Computed values

crystal & space group & system & lab value & functional & calculated direct band gap [eV] \\
\hline
2H-zinc sulphide & - & (10-10) facet, 9.8 Å thick film & bulk ZnS (2H, P63mc): band gap = 3.91 eV (2 K, gap at Gamma) & HSE06@PBE & 3.510 \\
Zn$_{2}$MgO$_{3}$ & Cmc2$_{1}$ & (110) facet, 9.7 Å thick film & Zn2MgO3 (alloy, P63mc): band gap = 3.99 eV (film, optical transmission) & HSE06 & 3.498 \\
MgZnO2 & Pmc21 & - & MgZnO2 (alloy, P63mc): band gap = 4.5 eV (film) & HSE06@PBE & 3.862 \\
Al$_{2}$CTe & R3m & - & - & HSE06 & 1.057 \\
PtSn$_{3}$Se$_{8}$ & C2/m & two-dimensional crystal, number of layers: 1 & - & PBE0@PBE & 2.309 \\
NaHS & - & (100) film, about 11 Å thick (on the ordered crystal's own axes) & - & HSE06@PBE & 4.101 \\
ReMo$_{2}$NbS$_{8}$ & Pm & two-dimensional crystal, number of layers: 1 & - & PBE+D3(BJ) & 1.219 \\
AlInSb$_{2}$ & R3m & (11-20) facet, 9.0 Å thick film & - & PW91 & 1.067 \\